{"compound": "rock salt TaC", "space_group": "Fm-3m, No. 225", "system": "(001) slab, slab thickness = 4.5 Å", "method": "DFT (PBEsol)", "work function φ [eV]": 3.53, "experiment": "work function = 4.3 eV ((001) face, experiment quoted from Aizawa)"}
{"compound": "Hf4CN", "space_group": "Cmmm", "system": "(010) surface, 3.8 Å film", "method": "DFT-LDA", "work function φ [eV]": 3.39}
{"compound": "hcp Pb", "space_group": "P63/mmc, No. 194", "system": "(0001) slab, slab thickness = 11.7 Å", "method": "optB88-vdW", "work function φ [eV]": 3.78, "experiment": "Pb (phase not stated): work function = 4.25 eV (polycrystal or average over low-index faces)"}
{"compound": "tetragonal Co1 Fe2 Ni1", "space_group": "P4/mmm, No. 123", "system": "(110) slab, slab thickness = 6.2 Å", "method": "AM05", "work function φ [eV]": 4.55}
{"compound": "tetragonal Pd4 S1", "space_group": "P-421c, No. 114", "system": "(100) slab, slab thickness = 7.6 Å", "method": "DFT-LDA", "work function φ [eV]": 5.18}
{"compound": "monoclinic P4 Ta1", "space_group": "C2/c, No. 15", "system": "(001) slab, slab thickness = 5.5 Å", "method": "DFT (PBE)", "work function φ [eV]": 5.12}
{"compound": "HfSi", "space_group": "P63/mmc", "system": "(10-10) surface, 15.9 Å film", "method": "PW91", "work function φ [eV]": 4.33}
{"compound": "NiAs-type NiBi", "system": "(10-10) slab, slab thickness = 3.6 Å", "method": "DFT-LDA", "work function φ [eV]": 4.61}
{"compound": "B31 NiSi", "system": "(001) slab, slab thickness = 8.3 Å", "method": "DFT (PBEsol)", "work function φ [eV]": 4.48, "experiment": "NiSi (Pnma): work function = 4.84 eV (approximate value)"}
{"compound": "WC-type NbN", "system": "(11-20) slab, slab thickness = 4.4 Å", "method": "DFT (PBE)", "work function φ [eV]": 3.82, "experiment": "NbN (phase not stated): work function = 3.92 eV"}
{"compound": "trigonal Hf1 N3 Ti2", "space_group": "P-3m1, No. 164", "system": "(10-10) slab, slab thickness = 7.9 Å", "method": "DFT (PBEsol)", "work function φ [eV]": 4.09}
{"compound": "rhombohedral Bi2 Ca1 Zr1", "space_group": "R-3m, No. 166", "system": "(11-20) slab, slab thickness = 8.6 Å", "method": "DFT (PBE)", "work function φ [eV]": 3.80}